DFT results

At the hybrid DFT (HSE06) level, rhombohedral CdLaAg2 (space group No. 166) shows a DOS within ~0.2 eV of EF of 0.710 states/eV per atom, a Fermi-surface average of vF of 5.325 10⁵ m/s, a VRH shear modulus G of 16.65 GPa, a Young's modulus (Voigt–Reuss–Hill average) of 45.43 GPa, an elastic constant C11 of 97.07 GPa and an elastic constant C12 of 47.07 GPa.

Experimentally, TiN (Fm-3m) has a shear modulus of 173 GPa (Brillouin scattering), a Young's modulus of 440 GPa and a Poisson's ratio of 0.22. According to DFT-LDA, B3 titanium nitride has a DOS within ~0.2 eV of EF of 0.430 states/eV per atom, a Fermi-surface average of vF of 5.098 10⁵ m/s, a VRH shear modulus G of 87.32 GPa, a Young's modulus (Voigt–Reuss–Hill average) of 232.3 GPa, a total energy with respect to the NaCl-type structure of 421.5 meV per atom and a Poisson's ratio from the Hill-averaged bulk and shear moduli of 0.330.

According to r2SCAN+SOC, Ta2V3 (space group Fmmm) (at 12 GPa) has a DOS within ~0.2 eV of EF of 1.224 states/eV per atom.

At the DFT (PBEsol) level, monoclinic Ca2Ge3 (space group No. 12) shows a DOS within ~0.2 eV of EF of 0.562 states/eV per atom.

At the PBEsol+SOC level, monoclinic CrPt2Ni2 (space group No. 12) (remark: not the ground state) shows a DOS within ~0.2 eV of EF of 1.475 states/eV per atom, a maximum local spin moment of 1.807 Bohr magnetons and a max. abs. orbital moment on a single atom of 0.039 Bohr magnetons.

At the PBEsol+D3(BJ) level, Cu4SSeTe2 (space group P3m1) (+3% biaxial strain in the (10-10) plane, other dimensions held) shows a DOS within ~0.2 eV of EF of 0.811 states/eV per atom.

At the vdW-DF level, VTa4 (space group R-3m) shows a DOS within ~0.2 eV of EF of 1.461 states/eV per atom.

At the DFT (PBEsol) level, tetragonal Pt6GaGe (space group No. 121) shows a DOS within ~0.2 eV of EF of 0.541 states/eV per atom.

At the DFT-LDA level, orthorhombic tantalum diboride (space group No. 59) (at the lattice parameters of WB2) shows a DOS within ~0.2 eV of EF of 0.507 states/eV per atom.

According to DFT (PBEsol), NbRhCu4 (space group F-43m) (at 6 GPa) has a DOS within ~0.2 eV of EF of 0.325 states/eV per atom.

According to SOGGA, tetragonal Ni2AgZn (space group No. 123) (at 6 GPa) has a DOS within ~0.2 eV of EF of 0.416 states/eV per atom and a Fermi-surface average of vF of 4.970 10⁵ m/s.

At the BEEF-vdW level, hexagonal SrPtSb (space group No. 194) shows a DOS within ~0.2 eV of EF of 0.799 states/eV per atom.

At the DFT-LDA level, Cu2Ga2Ge (space group P-3m1) (on the lattice of Rh2Ga2Ge) shows a DOS within ~0.2 eV of EF of 0.340 states/eV per atom.

According to vdW-DF-cx, tetragonal ordered Hf0.5Zr0.5VSi (space group No. 107) (at the lattice parameters of HfZrNb2Si2) has a DOS within ~0.2 eV of EF of 0.625 states/eV per atom.

At the AM05 level, Ni6GeSi2 (space group P-6) (on the lattice of Pd6GeSi2) shows a DOS within ~0.2 eV of EF of 0.404 states/eV per atom.

At the DFT-LDA level, cubic ScPdCuZn (space group No. 216) shows a DOS within ~0.2 eV of EF of 0.542 states/eV per atom and a Fermi-surface average of vF of 5.946 10⁵ m/s.